Computed values

Crystal  Symmetry  System  Functional  Remark  Result  lab value
AgInAsCl  I2_12_12_1, #24  -  HSE06@PBE  -  computed smallest direct gap 1.149 eV  -
zinc copper tin oxide ZnCu2SnO4  P4mm, #99  -  LDA+SOC  doubtful  density of states within about 0.2 eV of the Fermi level 0.293 states/eV per atom  -
copper tin oxide CuSn3O4  P4mm, #99  -  r²SCAN+rVV10  -  volume 16.3 Å³/atom  -
CsRbPb2I6  P4/mmm  -  PET-MAD-S 1.6 (machine-learned potential)  -  volume 50.9 Å³/atom  -
Pb2AsTaO6  Amm2, #38  -2% uniaxial strain along [001]  HSE06@PBE  -  computed smallest direct gap 2.147 eV  -
hexagonal MnTe  -  -1% biaxial strain in the (0001) plane  LDA  -  volume 21.2 Å³/atom  unstrained MnTe (P63/mmc): volume 26.62 Å³/atom (diffraction)
yttrium titanium silicide YTiSi  P4/nmm, #129  -  PBE  doubtful: it includes the strain energy of another functional's geometry  formation energy -0.67 eV/atom  -
potassium tantalum niobium oxide K3TaNb2O9  Cmmm, #65  -  HSE06@PBE  -  computed band gap 3.58 eV  -